- Ba3H5I (P-6m2): HSE06 calculated band-gap energy 3.2 eV
- Nb30Hf6C36O (Cm), NM calculation: r2SCAN calculated band-gap energy 0.0 eV
- MoSrBa2O6 (P21/c): an optimally tuned hybrid with spin-orbit coupling calculated band-gap energy 4.1 eV
- Si2Se (Cmcm): r²SCAN+D4 calculated band-gap energy 0.1 eV
- CsBF4 (cesium fluoborate) (Pnma): DD-RSH-CAM with spin-orbit coupling calculated band-gap energy 14.8 eV
- LiAlO2 (lithium aluminium oxide) (I41/amd): HSE06 calculated band-gap energy 8.1 eV
- As2Te2S (R-3m): an optimally tuned hybrid with spin-orbit coupling calculated band-gap energy 0.7 eV
- chalcopyrite silver aluminium diselenide: HSE06 calculated band-gap energy 2.3 eV; vs experimental value: band gap = 2.5 eV
- In2GeTe (I-42d): r²SCANh calculated band-gap energy 0.6 eV
- Ca3Ga2P4 (C2/c): DD-RSH-CAM with spin-orbit coupling calculated band-gap energy 1.8 eV
- PtGe64 (R-3m): r²SCAN+rVV10 calculated band-gap energy 0.1 eV
- chalcopyrite CuAlS2 (I-42d): HSE06 calculated band-gap energy 3.2 eV; vs experimental value: band gap = 3.55 eV (as the free exciton's energy, at 10 or 77 K, by photoluminescence, on a single crystal)
- Zn2MgP2 (P-3m1): HSE06 calculated band-gap energy 1.2 eV
- Sc3LaSe6 (P21/m): r2SCAN calculated band-gap energy 0.7 eV
- orthorhombic calcium metagermanate perovskite: HSE06 calculated band-gap energy 3.9 eV
- In2CaSe4 (Fddd): HSE06 calculated band-gap energy 2.5 eV